{"compound": "La4FeCuO8", "space_group": "Cmmm, #65", "system": "+1.6% biaxial strain in the (010) plane, other dimensions held", "method": "PBEsol", "calculated bandgap [eV]": 0.00}
{"compound": "HfTi3O8", "space_group": "Cmmm, #65", "system": "-1.5% biaxial strain in the (100) plane", "method": "optB88-vdW", "hole conductivity effective mass (directional harmonic mean) [m0]": 2.665}
{"compound": "Na2BaMgPNO8", "space_group": "P3, #143", "system": "+1.2% uniaxial strain along [11-20]", "method": "rev-vdW-DF2", "remark": "doubtful", "hole conductivity effective mass (directional harmonic mean) [m0]": 3.311}
{"compound": "CdZnSn2O6", "space_group": "R3, #146", "method": "MACE-MPA-0 (machine-learned potential)", "VRH shear modulus G [GPa]": 35.54, "Hill Young's modulus EH [GPa]": 97.64, "C11 [GPa]": 248.1, "C12 [GPa]": 124.5, "C13 [GPa]": 74.89, "C33 [GPa]": 162.1}
{"compound": "WAl2", "space_group": "Fm-3m, #225", "method": "PBE", "cell volume per atom [A^3/atom]": 19.0}
{"compound": "CuAlI4", "system": "2D slab, +0.5% biaxial strain in its plane", "method": "PBE+D3(BJ)", "calculated smallest direct gap [eV]": 0.707}
{"compound": "Ba2SrTi3O9", "space_group": "Amm2, #38", "method": "rigid-ion Morse (force field)", "remark": "doubtful; without LO-TO splitting", "maximum zone-center phonon frequency (no LO-TO splitting) [cm-1]": 694}
{"compound": "Rb2CaHfSe4", "space_group": "C2/m", "system": "+3.6% uniaxial strain along [100]", "method": "HSE06@PBE", "calculated bandgap [eV]": 1.85}
{"compound": "RuMo4", "space_group": "I4/mmm", "method": "PBE", "cell volume per atom [A^3/atom]": 15.7}
{"compound": "Hg5Se4Te", "space_group": "I-4m2, #119", "system": "+2% uniaxial strain along [001]", "method": "PBEsol", "lowest optical-branch frequency at the BZ center (negative for an imaginary mode) [cm-1]": 15.18}
{"compound": "zeta′-Au5Sn", "method": "PBE", "lattice parameter a [angstrom]": 5.192, "unit cell dimension c [angstrom]": 14.57, "ρ_calc [g/cm3]": 16.16, "nearest-neighbor distance averaged over all atoms [angstrom]": 2.948, "shortest Sn–neighbor distance in the first coordination shell [angstrom]": 2.993, "largest Sn–ligand distance in the first coordination shell [angstrom]": 2.998, "measured": "a = 5.092, c = 14.333 Å (diffraction), density = 17.08 g/cm³ (ζ', hcp)"}
{"compound": "AuTlSe2", "space_group": "I-4m2, #119", "system": "+1% biaxial strain in the (001) plane, other dimensions held", "method": "LAK", "average DOS within approximately ±0.2 eV of the Fermi level [states/eV per atom]": 0.740, "average electron speed at the Fermi level [10⁵ m/s]": 3.768}
{"compound": "NaLiTa2O6", "space_group": "R3", "method": "PBEsol", "ρ_calc [g/cm3]": 7.149, "nearest-neighbor distance averaged over all atoms [angstrom]": 1.992, "lattice parameter a [angstrom]": 5.345, "unit cell dimension c [angstrom]": 13.74, "average of the 12 shortest interatomic distances from the Na site [angstrom]": 2.758}
{"compound": "In3Al2As5", "space_group": "Cm, #8", "method": "PBE", "lattice parameter a [angstrom]": 14.04, "cell length b [angstrom]": 4.242, "unit cell dimension c [angstrom]": 10.39, "ρ_calc [g/cm3]": 4.761, "nearest-neighbor distance averaged over all atoms [angstrom]": 2.557, "conventional unit-cell parameter β [deg]": 119.4}
{"compound": "nickel(II) bromide (NiBr2)", "space_group": "P-3m1, #164", "method": "LDA (VWN)", "net spin moment [μB/atom]": 0.66}
{"compound": "In2Ga3Al3N8", "space_group": "Pm", "system": "-3% biaxial strain in the (001) plane, other dimensions held", "method": "HSE06@PBE", "calculated smallest direct gap [eV]": 2.250}
{"compound": "goethite (HFeO2)", "space_group": "Pnma, #62", "system": "+1% uniaxial strain along [100]", "method": "PBE", "me* [m0]": 2.52}
{"compound": "NiCuSn", "space_group": "P3m1, #156", "method": "SevenNet-0 (machine-learned potential)", "remark": "without LO-TO splitting", "maximum zone-center phonon frequency (no LO-TO splitting) [cm-1]": 226}
{"compound": "Bi2ScAlO6", "space_group": "R3", "method": "MACE-MPA-0 (machine-learned potential)", "C44 [GPa]": 40.26, "νH": 0.271, "polycrystalline P-wave velocity [km s⁻¹]": 4.630, "polycrystalline shear wave velocity [km s⁻¹]": 2.595, "Debye temperature from elastic wave velocities [K]": 366.3}
{"compound": "Ge4S7Se", "space_group": "R3m, #160", "method": "PET-OMAD-S (machine-learned potential)", "ΔEf [eV per atom]": -0.27}
{"compound": "In5GaN6", "space_group": "P31m", "method": "PBEsol", "C44 [GPa]": 53.05, "νH": 0.316, "empirical-model Hv [GPa]": 9.045, "polycrystalline P-wave velocity [km s⁻¹]": 5.702, "polycrystalline shear wave velocity [km s⁻¹]": 2.958, "Debye temperature from elastic wave velocities [K]": 402.3}
{"compound": "SnGeSi4O12", "space_group": "C2, #5", "system": "+2% biaxial strain in the (001) plane", "method": "rigid-ion Morse (force field)", "cell volume per atom [A^3/atom]": 14.8}
{"compound": "Cr2PBr2I", "space_group": "Pmm2, #25", "system": "spins alternating (110) planes", "method": "rev-vdW-DF2", "net spin moment [μB/atom]": 0.00}
{"compound": "MoPt", "space_group": "P-6m2, #187", "system": "-3% biaxial strain in the (0001) plane, other dimensions held", "method": "PET-OMat-S (machine-learned potential)", "remark": "without LO-TO splitting", "maximum zone-center phonon frequency (no LO-TO splitting) [cm-1]": 233}